Relaxed structures from a DFT study of Nb on Sb's site in Sb2S3 (Pnma)

They can include metastable forms and reference structures, such as a clean host or a free molecule. Learned potentials proposed many of the starting structures, and made any amorphous part.

A periodic cell (NbS36Sb23, charge +2), relaxed in r2SCAN+rVV10 with forces of up to 0.20 eV/Å left:
60
Lattice="0 0 -11.2231 0 -11.4668 0 -11.522 0 0" pbc="T T T"
Sb -5.691 -6.937 -10.575
Sb -9.476 -6.806 -10.405
Sb -1.905 -6.82 -10.347
S -9.631 -1.385 -10.199
S -5.778 -1.423 -10.22
S -1.928 -1.416 -10.199
S -1.679 -9.254 -9.716
S -9.77 -9.238 -9.736
S -5.734 -9.214 -9.544
Sb -0.004 -2.527 -8.956
Sb -7.702 -2.501 -8.944
Sb -3.843 -2.523 -8.948
S -7.696 -6.327 -8.701
S -3.755 -6.349 -8.682
S -11.489 -6.248 -8.651
S -7.677 -0.524 -7.383
S -3.844 -0.539 -7.389
S -0.002 -0.54 -7.38
Sb -7.646 -8.387 -7.162
Sb -11.479 -8.338 -7.191
Sb -3.814 -8.413 -7.148
S -9.582 -3.463 -6.627
S -5.753 -3.46 -6.629
S -1.923 -3.467 -6.632
S -5.724 -7.237 -6.023
S -1.88 -7.276 -5.894
S -9.558 -7.244 -5.898
Sb -1.92 -1.207 -5.66
Sb -9.605 -1.206 -5.65
Sb -5.757 -1.209 -5.636
Sb -3.819 -4.552 -4.87
Sb -11.508 -4.546 -4.851
Sb -7.671 -4.546 -4.876
S -11.506 -10.05 -4.628
S -3.834 -10.044 -4.561
S -7.66 -10.028 -4.549
S -11.517 -2.288 -3.878
S -7.658 -2.307 -3.861
S -3.853 -2.307 -3.867
Sb -9.59 -8.861 -3.469
Sb -1.903 -8.878 -3.462
Sb -5.737 -8.9 -3.236
S -5.745 -5.266 -3.122
S -9.586 -5.187 -3.117
S -1.903 -5.194 -3.117
S -5.739 -10.936 -1.758
S -9.772 -10.792 -1.668
S -1.704 -10.801 -1.648
Sb -5.733 -3.278 -1.599
Sb -9.576 -3.179 -1.581
Sb -1.901 -3.182 -1.575
S -11.507 -7.771 -1.301
S -7.635 -7.974 -1.003
S -3.838 -7.997 -1.013
Nb -11.497 -9.747 -0.296
S -11.494 -4.254 -0.299
S -7.688 -4.334 -0.298
S -3.781 -4.337 -0.299
Sb -7.683 -10.262 -0.022
Sb -3.822 -10.277 -0.026

A periodic cell (NbS36Sb23, charge +2), relaxed in r2SCAN+rVV10:
60
Lattice="0 0 -11.2231 0 -11.4668 0 -11.522 0 0" pbc="T T T"
Nb -0.02 -10.631 -11.067
Sb -1.817 -7.056 -10.515
Sb -9.665 -7.04 -10.539
Sb -5.739 -6.991 -10.473
S -9.972 -1.057 -10.379
S -1.68 -1.123 -10.312
S -5.768 -1.444 -10.122
S -9.765 -9.384 -9.618
S -1.744 -9.403 -9.605
S -5.754 -9.279 -9.512
Sb -0.01 -2.37 -8.925
S -7.737 -6.398 -8.78
S -3.759 -6.413 -8.765
Sb -3.881 -2.399 -8.765
S -11.51 -6.331 -8.737
Sb -7.599 -2.433 -8.713
S -7.767 -0.382 -7.36
S -3.785 -0.381 -7.358
S -0.004 -0.468 -7.297
Sb -11.495 -8.284 -7.097
Sb -7.68 -8.324 -7.145
Sb -3.801 -8.337 -7.127
S -5.776 -3.251 -7.003
S -9.592 -3.388 -6.604
S -1.922 -3.383 -6.624
S -9.565 -7.179 -5.889
S -5.734 -7.24 -5.944
S -1.899 -7.183 -5.884
Sb -5.781 -1.066 -5.624
Sb -1.926 -1.13 -5.559
Sb -9.63 -1.124 -5.548
Sb -0.008 -4.489 -4.99
Sb -7.721 -4.573 -4.782
Sb -3.814 -4.592 -4.756
S -11.518 -10.03 -4.551
S -7.712 -10.072 -4.466
S -3.802 -10.071 -4.463
S -3.937 -2.265 -3.957
S -7.597 -2.264 -3.942
S -0.007 -2.28 -3.881
Sb -9.646 -8.953 -3.19
Sb -5.763 -8.977 -3.232
Sb -1.868 -8.961 -3.194
S -9.571 -5.18 -3.152
S -5.755 -5.217 -3.056
S -1.947 -5.171 -3.148
S -9.75 -10.979 -1.67
S -5.764 -11.022 -1.749
S -1.757 -10.985 -1.651
Sb -9.595 -3.17 -1.585
Sb -1.929 -3.151 -1.566
Sb -5.756 -3.197 -1.507
S -7.686 -8.112 -1.008
S -3.828 -8.115 -1.014
S -11.511 -8.333 -0.938
S -0.001 -4.283 -0.381
S -7.715 -4.254 -0.275
S -3.789 -4.254 -0.274
Sb -7.697 -10.369 -0.006
Sb -3.877 -10.363 -0.008

A periodic cell (NbS72Sb47, atomic moments summing to 1.2 μB), relaxed in r2SCAN+rVV10:
120
Lattice="0 11.4668 -11.2231 0 -11.4668 -11.2231 -11.522 0 -11.2231" pbc="T T T"
Sb -11.514 3.187 -29.632
Sb -9.599 -1.17 -28.08
S -7.692 1.435 -27.013
S -7.693 -2.295 -26.317
Sb -9.6 2.535 -25.732
S -9.619 -5.203 -25.566
S -9.643 6.211 -25.56
S -9.611 0.515 -24.219
S -5.776 0.484 -24.233
Sb -9.62 -3.191 -24.035
Sb -5.783 -3.224 -24.025
S -11.442 -8.085 -23.499
S -11.518 3.448 -23.45
S -7.672 3.43 -23.47
S -7.708 -4.308 -22.766
S -7.734 7.24 -22.771
Sb -3.826 1.118 -22.497
Sb -7.68 1.173 -22.471
Nb -11.503 -10.314 -22.441
S -10.332 10.525 -21.915
Sb -9.623 -6.913 -21.763
Sb -5.708 4.544 -21.712
Sb -9.581 4.581 -21.696
S -9.624 -1.438 -21.401
S -5.81 -1.448 -21.374
S -2.114 -1.421 -21.388
S -1.755 2.125 -20.896
S -9.737 -9.227 -20.844
S -9.583 2.317 -20.703
S -5.739 2.278 -20.725
Sb -7.668 8.971 -20.163
Sb -3.934 -2.573 -20.093
Sb -7.727 -2.547 -20.127
S -7.733 -6.324 -19.964
S -3.738 5.115 -20.022
S -11.516 5.236 -19.952
S -7.635 5.233 -19.964
S -3.831 -6.254 -19.923
S -7.72 -0.53 -18.594
S -3.897 -0.544 -18.573
S -0.018 -0.442 -18.576
S -7.709 10.955 -18.622
Sb -7.659 3.195 -18.475
Sb -7.687 -8.32 -18.408
Sb -11.515 3.21 -18.435
Sb -3.808 3.17 -18.39
S -1.915 -3.432 -17.859
S -5.788 8.027 -17.857
S -9.634 -3.454 -17.823
S -5.812 -3.448 -17.815
S -9.614 8.018 -17.814
S -9.614 -7.187 -17.167
S -5.785 -7.221 -17.176
S -9.572 4.315 -17.206
S -5.697 4.287 -17.204
S -1.904 4.304 -17.152
S -1.917 -7.199 -17.14
Sb -9.628 -1.18 -16.849
Sb -5.788 -1.178 -16.837
Sb -1.941 -1.186 -16.831
Sb -5.764 10.281 -16.849
Sb -7.695 -4.58 -16.08
Sb -3.837 -4.572 -16.073
Sb -0.014 -4.546 -16.121
Sb -7.75 6.919 -16.112
Sb -3.91 6.896 -16.069
S -3.829 1.448 -15.787
S -11.482 1.454 -15.798
S -7.67 1.468 -15.797
S -0.01 1.452 -15.776
S -3.799 -10.067 -15.741
S -7.718 -2.327 -15.065
S -3.855 -2.298 -15.108
S -0.018 -2.293 -15.1
S -3.873 9.178 -15.104
Sb -9.582 2.622 -14.571
Sb -5.748 -8.956 -14.518
Sb -1.877 -8.965 -14.504
Sb -5.751 2.547 -14.531
Sb -1.916 2.549 -14.5
S -5.766 -5.225 -14.329
S -1.94 -5.214 -14.334
S -5.78 6.239 -14.326
S -1.97 6.251 -14.322
S -5.763 0.529 -13.007
S -1.924 0.526 -12.988
S -9.638 0.646 -13.012
S -1.776 -10.94 -12.865
Sb -9.671 -3.197 -12.918
Sb -5.797 -3.203 -12.794
Sb -1.948 -3.198 -12.809
Sb -1.966 8.262 -12.798
S -3.832 -8.08 -12.27
S -3.849 3.443 -12.222
S -7.659 3.454 -12.226
S -3.85 -4.299 -11.527
S -0.021 -4.284 -11.545
S -3.871 7.161 -11.508
S -0.031 7.202 -11.544
Sb -7.741 1.159 -11.304
Sb -0.014 1.18 -11.253
Sb -3.872 1.185 -11.23
Sb -1.84 -7.006 -10.591
Sb -5.779 4.549 -10.466
Sb -1.917 4.58 -10.463
S -5.754 -1.456 -10.172
S -1.927 -1.438 -10.171
S -5.763 2.287 -9.474
S -1.922 2.307 -9.479
Sb -0.067 9.153 -9.033
Sb -3.833 -2.557 -8.927
Sb -0.015 -2.546 -8.914
S -0.022 -6.299 -8.776
S -3.852 -0.529 -7.39
S -0.01 -0.521 -7.388
Sb -3.831 3.179 -7.231
S -1.936 -3.439 -6.625
Sb -1.948 -1.171 -5.659
Sb -0.053 -4.568 -4.867
S -0.037 -2.313 -3.851

A periodic cell (NbS36Sb23, atomic moments summing to 1.4 μB), relaxed in r2SCAN+rVV10 with forces of up to 0.22 eV/Å left:
60
Lattice="0 0 -11.2231 0 -11.4668 0 -11.522 0 0" pbc="T T T"
Sb -9.635 -6.853 -10.579
Sb -1.863 -6.868 -10.57
Sb -5.749 -6.927 -10.47
S -9.714 -1.369 -10.197
S -5.815 -1.434 -10.168
S -1.946 -1.414 -10.174
S -1.75 -9.231 -9.651
S -9.725 -9.211 -9.643
S -5.763 -9.196 -9.495
Sb -7.749 -2.494 -8.908
Sb -3.881 -2.532 -8.899
Sb -0.045 -2.534 -8.919
S -7.712 -6.301 -8.758
S -3.796 -6.323 -8.751
S -11.511 -6.248 -8.771
S -7.735 -0.493 -7.387
S -3.868 -0.514 -7.389
S -0.036 -0.528 -7.373
Sb -7.678 -8.281 -7.202
Sb -3.816 -8.303 -7.187
Sb -11.503 -8.248 -7.189
S -5.802 -3.417 -6.655
S -9.623 -3.428 -6.604
S -1.947 -3.431 -6.613
S -5.74 -7.219 -5.963
S -9.589 -7.156 -5.941
S -1.896 -7.164 -5.948
Sb -9.648 -1.157 -5.626
Sb -5.801 -1.162 -5.643
Sb -1.959 -1.159 -5.632
Sb -7.698 -4.539 -4.854
Sb -3.847 -4.542 -4.849
Sb -0.008 -4.536 -4.85
S -0.008 -10.02 -4.572
S -7.713 -10.045 -4.514
S -3.808 -10.049 -4.51
S -7.694 -2.274 -3.881
S -3.887 -2.27 -3.896
S -0.027 -2.269 -3.871
Sb -5.768 -8.966 -3.257
Sb -9.631 -8.932 -3.263
Sb -1.901 -8.93 -3.258
S -9.608 -5.169 -3.106
S -5.774 -5.194 -3.102
S -1.944 -5.171 -3.107
S -5.747 -10.965 -1.743
S -9.732 -10.916 -1.677
S -1.763 -10.904 -1.642
Sb -5.768 -3.177 -1.573
Sb -9.599 -3.141 -1.584
Sb -1.939 -3.148 -1.571
S -7.671 -8.037 -1.033
S -3.833 -8.043 -1.024
S -11.507 -7.933 -1.043
S -7.692 -4.27 -0.315
S -3.833 -4.281 -0.311
S -0.002 -4.249 -0.328
Sb -7.71 -10.291 -0.019
Sb -3.763 -10.299 -0.013
Nb -11.474 -10.117 0.001

A periodic cell (NbS72Sb47, atomic moments summing to 1.4 μB), relaxed in r2SCAN+rVV10:
120
Lattice="0 11.4668 -11.2231 0 -11.4668 -11.2231 -11.522 0 -11.2231" pbc="T T T"
Sb -11.5 3.209 -29.664
Sb -9.604 -1.176 -28.078
Sb -11.518 -4.572 -27.305
S -11.508 1.435 -27.023
S -7.665 1.431 -27.013
S -11.518 -2.306 -26.317
S -7.667 -2.302 -26.335
Sb -9.589 2.522 -25.748
S -9.585 -5.212 -25.564
S -9.603 6.257 -25.567
S -9.586 0.509 -24.225
S -5.723 0.502 -24.214
Sb -9.584 -3.187 -24.047
Sb -5.747 -3.201 -24.045
S -11.5 -7.952 -23.495
S -11.507 3.429 -23.457
S -7.657 3.423 -23.461
S -11.513 -4.26 -22.775
S -7.665 -4.293 -22.783
S -7.699 7.187 -22.768
Nb -11.48 -10.152 -22.456
Sb -11.505 1.163 -22.472
Sb -7.644 1.16 -22.476
Sb -3.751 1.159 -22.481
Sb -9.628 -6.874 -21.811
Sb -5.718 4.546 -21.697
Sb -9.578 4.553 -21.701
S -9.583 -1.445 -21.412
S -5.742 -1.447 -21.407
S -1.888 -1.417 -21.408
S -9.666 10.074 -21.418
S -9.731 -9.228 -20.886
S -1.739 2.23 -20.893
S -9.579 2.287 -20.712
S -5.72 2.276 -20.721
Sb -11.512 -2.542 -20.157
Sb -7.708 8.961 -20.152
Sb -7.666 -2.548 -20.148
Sb -3.821 -2.53 -20.141
S -11.504 -6.262 -20.002
S -7.706 -6.301 -19.976
S -11.507 5.206 -19.954
S -7.65 5.201 -19.95
S -3.777 5.159 -19.984
S -3.84 -6.269 -19.945
S -11.513 -0.521 -18.634
S -7.672 -0.527 -18.625
S -3.83 -0.522 -18.613
S -0.007 -0.537 -18.596
S -7.7 10.963 -18.62
Sb -7.675 -8.287 -18.43
Sb -11.501 3.189 -18.424
Sb -7.664 3.177 -18.443
Sb -3.804 3.174 -18.436
S -9.596 -3.444 -17.862
S -5.751 -3.449 -17.858
S -5.773 8.033 -17.881
S -1.921 -3.451 -17.835
S -9.601 8.024 -17.841
S -9.601 -7.174 -17.169
S -5.773 -7.213 -17.171
S -1.91 -7.183 -17.168
S -9.576 4.284 -17.17
S -5.709 4.252 -17.182
S -1.883 4.29 -17.172
Sb -9.598 -1.175 -16.879
Sb -5.76 -1.183 -16.872
Sb -1.921 -1.183 -16.853
Sb -5.76 10.292 -16.882
Sb -11.518 -4.562 -16.099
Sb -7.68 -4.568 -16.094
Sb -3.839 -4.573 -16.083
Sb -7.678 6.899 -16.095
Sb -3.837 6.907 -16.107
S -3.802 -10.051 -15.761
S -11.506 1.438 -15.789
S -7.685 1.421 -15.767
S -3.826 1.43 -15.794
S -7.681 -2.301 -15.117
S -3.85 -2.309 -15.099
S -3.841 9.176 -15.135
Sb -5.739 -8.954 -14.517
Sb -1.893 -8.942 -14.499
Sb -9.601 2.527 -14.503
Sb -5.755 2.52 -14.527
Sb -1.908 2.522 -14.527
S -1.923 6.262 -14.352
S -5.771 -5.225 -14.336
S -1.919 -5.215 -14.334
S -5.744 6.248 -14.349
S -5.754 0.508 -12.999
S -1.901 0.508 -13.003
S -1.754 -10.91 -12.887
S -9.716 0.555 -12.899
Sb -9.61 -3.186 -12.822
Sb -5.774 -3.199 -12.818
Sb -1.929 -3.187 -12.821
Sb -1.917 8.279 -12.819
S -3.812 -8.044 -12.253
S -7.671 3.43 -12.255
S -3.831 3.427 -12.236
S -3.847 -4.29 -11.556
S -0.004 7.172 -11.561
S -3.827 7.176 -11.549
Sb -7.704 1.164 -11.265
Sb -3.835 1.163 -11.254
Sb -1.852 -6.88 -10.592
Sb -5.765 4.548 -10.468
Sb -1.909 4.551 -10.477
S -5.774 -1.443 -10.187
S -1.92 -1.446 -10.189
S -5.764 2.274 -9.499
S -1.91 2.286 -9.487
Sb -3.842 -2.543 -8.925
Sb -0.003 8.925 -8.919
S -3.842 -0.518 -7.409
Sb -3.816 3.177 -7.209
S -1.915 -3.439 -6.65
Sb -1.915 -1.171 -5.664
S -0.001 -2.292 -3.899

A periodic cell (NbS36Sb23, atomic moments summing to 1.4 μB), relaxed in r2SCAN+rVV10 with forces of up to 0.14 eV/Å left:
60
Lattice="0 0 -11.2231 0 -11.4668 0 -11.522 0 0" pbc="T T T"
Sb -3.688 -10.274 -11.188
Sb -5.649 -6.95 -10.491
Sb -1.825 -6.789 -10.515
Sb -9.485 -6.923 -10.445
S -5.84 -1.458 -10.168
S -9.741 -1.377 -10.192
S -2.002 -1.444 -10.163
S -1.713 -9.183 -9.689
S -9.659 -9.254 -9.596
S -5.699 -9.17 -9.436
Sb -3.923 -2.567 -8.896
Sb -7.787 -2.503 -8.92
Sb -0.079 -2.544 -8.921
S -7.682 -6.279 -8.718
S -3.721 -6.298 -8.703
S -11.489 -6.249 -8.722
S -7.76 -0.508 -7.389
S -3.904 -0.543 -7.388
S -0.072 -0.541 -7.369
Sb -11.478 -8.263 -7.184
Sb -7.643 -8.307 -7.18
Sb -3.794 -8.306 -7.189
S -1.981 -3.456 -6.604
S -9.658 -3.447 -6.602
S -5.831 -3.446 -6.637
S -5.712 -7.218 -5.97
S -9.558 -7.189 -5.927
S -1.871 -7.222 -5.87
Sb -9.676 -1.177 -5.624
Sb -5.841 -1.184 -5.643
Sb -1.998 -1.183 -5.636
Sb -7.747 -4.562 -4.85
Sb -3.888 -4.571 -4.837
Sb -0.053 -4.563 -4.835
S -11.482 -10.056 -4.552
S -7.652 -10.028 -4.587
S -3.797 -10.075 -4.539
S -7.73 -2.296 -3.875
S -3.923 -2.297 -3.881
S -0.057 -2.289 -3.868
Sb -9.551 -8.952 -3.306
Sb -5.717 -8.989 -3.26
Sb -1.869 -8.976 -3.314
S -9.642 -5.183 -3.095
S -5.813 -5.223 -3.092
S -1.972 -5.182 -3.09
S -5.719 -10.985 -1.773
S -9.607 -10.884 -1.695
S -1.755 -10.913 -1.623
Sb -5.808 -3.207 -1.569
Sb -1.967 -3.151 -1.558
Sb -9.631 -3.149 -1.583
S -11.507 -7.898 -1.099
S -7.596 -8.029 -0.981
S -3.822 -8.024 -1.007
S -7.739 -4.285 -0.301
S -3.867 -4.292 -0.308
S -0.033 -4.237 -0.313
Sb -7.62 -10.336 -0.058
Nb -11.433 -10.018 -0.094

A periodic cell (NbS72Sb47, charge -1, atomic moments summing to 0.7 μB), relaxed in r2SCAN+rVV10:
120
Lattice="0 11.4668 -11.2231 0 -11.4668 -11.2231 -11.522 0 -11.2231" pbc="T T T"
S -11.357 -0.511 -29.738
Sb -9.601 -1.137 -27.971
S -7.736 1.461 -26.967
S -7.677 -2.383 -26.045
Sb -9.633 2.533 -25.661
S -9.629 6.227 -25.528
S -9.685 -5.245 -25.408
S -9.643 0.508 -24.16
S -5.81 0.493 -24.198
Sb -9.662 -3.191 -23.969
Sb -5.786 -3.189 -23.958
S -11.475 -8.016 -23.516
S -7.701 3.419 -23.416
S -7.724 -4.264 -22.679
S -11.461 7.212 -22.668
S -7.775 7.249 -22.691
Sb -3.768 1.093 -22.452
Sb -7.65 1.16 -22.417
S -10.364 10.583 -22.049
Sb -9.621 -6.889 -21.745
Sb -5.689 4.535 -21.687
Sb -9.591 4.566 -21.634
S -2.118 -1.372 -21.451
S -9.702 -1.443 -21.314
S -5.844 -1.424 -21.349
S -9.767 -9.219 -20.87
S -1.76 2.138 -20.909
S -5.744 2.274 -20.687
S -9.608 2.31 -20.628
Sb -3.865 -2.524 -20.199
Sb -10.996 9.095 -20.174
Sb -7.762 -2.534 -20.077
S -3.747 5.113 -19.998
S -7.765 -6.327 -19.934
S -3.869 -6.25 -19.868
S -7.646 5.221 -19.926
Sb -7.9 8.767 -19.882
S -7.713 -0.491 -18.584
S -3.84 -0.526 -18.563
S -7.749 10.856 -18.503
Sb -7.735 -8.311 -18.351
Sb -7.659 3.195 -18.429
Sb -3.808 3.188 -18.355
Sb -0.017 3.186 -18.35
S -1.904 -3.488 -17.769
S -9.656 -3.399 -17.835
S -5.806 -3.424 -17.795
S -9.548 7.98 -17.593
S -5.798 7.951 -17.61
S -9.579 4.321 -17.181
S -5.696 4.294 -17.154
S -9.653 -7.162 -17.128
S -5.845 -7.193 -17.139
S -1.958 -7.192 -17.108
S -1.908 4.323 -17.107
Sb -5.79 -1.127 -16.883
Sb -9.646 -1.171 -16.793
Sb -1.978 -1.235 -16.796
Sb -5.749 10.231 -16.7
Sb -7.695 -4.527 -16.055
Sb -3.878 -4.525 -16.079
Sb -0.1 -4.586 -15.95
Sb -7.71 6.864 -15.906
Sb -3.864 6.879 -15.885
S -11.506 1.51 -15.774
S -7.67 1.499 -15.764
S -3.85 -10.019 -15.708
S -3.826 1.448 -15.739
S -0.028 1.459 -15.729
S -7.739 -2.255 -15.082
S -3.861 -2.247 -15.106
S -0.069 -2.325 -14.967
S -3.863 9.185 -14.955
Sb -9.587 2.702 -14.59
Sb -1.913 -8.882 -14.509
Sb -5.745 2.549 -14.484
Sb -5.784 -8.929 -14.449
Sb -1.93 2.538 -14.433
S -2.031 -5.207 -14.251
S -5.815 -5.131 -14.29
S -1.892 6.319 -14.186
S -5.714 6.19 -14.133
S -5.77 0.53 -12.97
S -9.657 0.729 -13.033
S -1.804 -10.893 -12.891
Sb -9.652 -3.194 -12.883
S -1.94 0.517 -12.93
Sb -2.004 -3.169 -12.731
Sb -5.85 -3.138 -12.663
Sb -1.908 8.41 -12.516
S -3.858 -8.066 -12.252
S -3.863 3.435 -12.158
S -0.021 3.435 -12.158
S -7.664 3.476 -12.203
S -3.94 -4.29 -11.468
S -0.132 -4.261 -11.454
S -3.788 7.178 -11.399
Nb -0.006 -10.278 -11.258
Sb -7.792 1.167 -11.285
Sb -3.921 1.167 -11.171
Sb -0.025 1.165 -11.195
Sb -1.827 -6.978 -10.608
Sb -5.801 4.548 -10.436
Sb -1.949 4.582 -10.389
S -5.932 -1.462 -10.099
S -2.064 -1.442 -10.1
S -5.806 2.283 -9.447
S -1.951 2.313 -9.393
Sb -4.019 -2.539 -8.905
S -0.038 -6.319 -8.758
Sb -0.109 -2.541 -8.823
S -0.01 5.255 -8.669
S -3.968 -0.55 -7.289
S -0.105 -0.498 -7.338
Sb -3.876 3.181 -7.183
Sb -0.009 3.211 -7.195
S -1.998 -3.439 -6.527
Sb -1.967 -1.166 -5.591
Sb -0.11 -4.555 -4.76
S -0.019 -2.254 -3.837

A periodic cell (NbS36Sb23, charge +1, atomic moments summing to 0.7 μB), relaxed in r2SCAN+rVV10 with forces of up to 0.27 eV/Å left:
60
Lattice="0 0 -11.2231 0 -11.4668 0 -11.522 0 0" pbc="T T T"
Sb -5.745 -6.966 -10.53
Sb -9.531 -6.843 -10.369
Sb -1.96 -6.851 -10.349
S -9.64 -1.4 -10.174
S -5.789 -1.444 -10.18
S -1.942 -1.422 -10.171
S -1.747 -9.256 -9.679
S -9.767 -9.249 -9.69
S -5.761 -9.186 -9.453
Sb -7.717 -2.533 -8.929
Sb -3.857 -2.548 -8.924
Sb -0.019 -2.539 -8.935
S -7.741 -6.301 -8.674
S -3.771 -6.315 -8.66
S -11.519 -6.254 -8.648
S -3.853 -0.552 -7.375
S -7.696 -0.544 -7.374
S -0.013 -0.546 -7.365
Sb -7.674 -8.363 -7.153
Sb -11.507 -8.323 -7.172
Sb -3.843 -8.381 -7.15
S -9.599 -3.473 -6.601
S -5.766 -3.471 -6.611
S -1.93 -3.473 -6.604
S -5.75 -7.23 -5.991
S -1.905 -7.262 -5.876
S -9.586 -7.235 -5.882
Sb -9.618 -1.208 -5.637
Sb -5.773 -1.21 -5.63
Sb -1.933 -1.209 -5.636
Sb -11.519 -4.556 -4.829
Sb -7.683 -4.556 -4.846
Sb -3.831 -4.561 -4.845
S -7.687 -10.053 -4.559
S -3.859 -10.067 -4.56
S -0.011 -10.063 -4.581
S -7.671 -2.305 -3.851
S -3.863 -2.305 -3.86
S -0.006 -2.293 -3.858
Sb -9.606 -8.916 -3.394
Sb -1.934 -8.914 -3.403
Sb -5.765 -8.955 -3.238
S -5.755 -5.25 -3.093
S -9.595 -5.182 -3.091
S -1.92 -5.185 -3.092
S -5.762 -10.976 -1.775
S -9.753 -10.817 -1.64
S -1.775 -10.827 -1.633
Sb -9.585 -3.162 -1.569
Sb -5.75 -3.25 -1.571
Sb -1.913 -3.165 -1.56
S 0 -7.737 -1.31
S -7.641 -8.003 -0.967
S -3.881 -8.016 -0.976
Nb -0.002 -9.711 -0.268
S -7.691 -4.316 -0.291
S -3.797 -4.319 -0.288
S -11.504 -4.238 -0.29
Sb -7.71 -10.303 -0.013
Sb -3.814 -10.315 -0.026

A periodic cell (NbS36Sb23, charge -4, atomic moments summing to 1.4 μB), relaxed in r2SCAN+rVV10 with forces of up to 0.13 eV/Å left:
60
Lattice="0 0 -11.2231 0 -11.4668 0 -11.522 0 0" pbc="T T T"
S -10.601 -0.99 -10.846
Sb -1.785 -6.928 -10.67
Sb -9.599 -6.538 -10.705
Sb -5.687 -6.929 -10.485
S -5.912 -1.509 -10.121
S -2.312 -1.365 -10.009
S -1.669 -9.268 -9.717
S -9.628 -9.174 -9.709
S -5.727 -9.199 -9.512
Sb -11.098 -2.522 -8.992
S -3.723 -6.384 -8.764
S -11.459 -6.284 -8.795
S -7.624 -6.284 -8.757
Sb -4.064 -2.611 -8.783
Sb -8.123 -2.829 -8.586
Sb -11.377 -8.336 -7.355
S -7.779 -0.654 -7.387
Sb -3.741 -8.376 -7.25
Sb -7.622 -8.325 -7.311
S -11.382 -0.577 -7.341
S -3.965 -0.59 -7.315
S -1.879 -3.543 -6.628
S -5.828 -3.551 -6.473
S -9.516 -3.532 -6.416
S -5.663 -7.295 -6.035
S -1.807 -7.289 -6.018
S -9.513 -7.198 -6.045
Sb -1.899 -1.316 -5.637
Sb -5.782 -1.3 -5.519
Sb -9.615 -1.22 -5.509
Sb -3.844 -4.709 -4.686
Sb -0.191 -4.657 -4.708
S -3.748 -10.068 -4.579
S -11.452 -10.014 -4.579
S -7.632 -9.997 -4.611
Sb -7.569 -4.647 -4.627
S -3.804 -2.302 -3.97
S -0.049 -2.319 -3.881
S -7.652 -2.357 -3.718
Sb -9.528 -8.845 -3.361
Sb -5.697 -8.953 -3.307
Sb -1.85 -8.93 -3.341
S -9.648 -5.281 -3.03
S -5.635 -5.208 -2.964
S -1.969 -5.196 -3.022
S -9.556 -10.824 -1.852
S -5.68 -10.97 -1.825
S -1.727 -10.893 -1.686
Sb -9.601 -3.302 -1.465
S -7.561 -8.026 -1.11
S -3.776 -8.038 -1.064
S -11.463 -7.903 -1.136
Sb -5.432 -2.758 -1.114
Sb -2.492 -2.521 -1
Sb -7.761 -10.26 -0.064
Sb -3.731 -10.341 -0.073
Nb -11.335 -10.196 -0.072
S -11.287 -4.411 -0.051
S -7.821 -4.377 -0.146
S -3.865 -4.398 -0.053
